Crystal	Space group	Case	experiment	Functional	Volume per atom [A^3/atom]
YNi3Si2	P6/mmm, No. 191	-	-	PBEsol	13.6
CdN3	P21/c, No. 14	at 4 GPa	-	rev-vdW-DF2	13.7
LaCoIn5	P4/mmm, No. 123	-	-	r2SCAN	23.5
Sc6Zn5Si	Cmmm	-	-	r2SCAN	18.3
Ni2CuSn	Fm-3m	-1% biaxial strain in the (111) plane	unstrained Ni2CuSn (Fm-3m): volume 13.05 Å³/atom (diffraction)	LDA	12.3
ScFeC2	P4/nmm	-	-	WC	10.0
TlSbTe2	R-3m, No. 166	at 3 GPa	TlSbTe2 (R-3m) at ambient pressure: volume 32.93 Å³/atom (diffraction)	PBEsol	30.2
MgCu2SiSSe3	Cm, No. 8	(001)-plane biaxial strain: +0.8%	-	r2SCAN	21.1
MgC2	P42/mnm, No. 136	(100)-plane biaxial strain: +3%	-	PET-OMat-S (machine-learned potential)	13.2
AgSnGaF6	P3, No. 143	(0001)-plane biaxial strain: -0.75%	-	rev-vdW-DF2	13.6
Mg4GaPb	Imma, No. 74	-	-	MACE-MPA-0 (machine-learned potential)	25.0
MgSnBi2	I-42d, No. 122	at 1.5 GPa	-	PET-OMAD-S (machine-learned potential)	35.7
PdAgB2F8	P-3m1, No. 164	-	-	PBEsol	14.2
Ba2Sc2P2O	I4/mmm, No. 139	-	-	BLYP	27.7
RbCdInI4Br2	C2	-1.5% biaxial strain in the (001) plane	-	vdW-DF2	44.3
PdNi3B2	Fmm2	+2% uniaxial strain along [100]	-	MACE-MPA-0 (machine-learned potential)	9.7
B5N4Sb	Imm2, No. 44	-	-	PET-MAD-S 1.6 (machine-learned potential)	8.0
MgCu2SiSe4	Pmn21, No. 31	(010)-plane biaxial strain: +4.5%	unstrained MgCu2SiSe4 (Pmn21): volume 21.98 Å³/atom (293 K, diffraction)	PBEsol	22.7
Y3Ge7	Cmmm, No. 65	-	-	PET-MAD-S 1.6 (machine-learned potential)	20.7
Fe3CoN4	P-43m, No. 215	-	-	AM05	9.2
LiCa2AgP2	P-6m2, No. 187	-	-	r2SCAN	20.2
Mn3CoAl4	P4/mmm	-	-	MACE-MPA-0 (machine-learned potential)	12.9
GdZnAsO	P4/nmm, No. 129	-	-	PBEsol	17.0
Na2MnF6	P-31m	no spin	-	PBEsol	12.4
RaCaScPO6	F-43m, No. 216	-	-	LAK	11.9
Fe3CoNi8	C2/m, No. 12	-	-	MACE-MPA-0 (machine-learned potential)	11.2
TiPtSi	P63mc, No. 186	-	-	PBEsol	15.0
BaPbScTiO6	F-43m, No. 216	-	-	SevenNet-l3i5 (machine-learned potential)	13.6
Ge3Se2Te	P2/m	-	-	PBEsol	22.9
Ti3AlN	Pm-3m, No. 221	-	-	r2SCAN	14.0
InAlSe3	Cmc21, No. 36	-	-	PET-OMAD-S+D3(BJ) (machine-learned potential)	24.1
Fe10Ga5Si	Immm, No. 71	-	-	PBEsol	11.7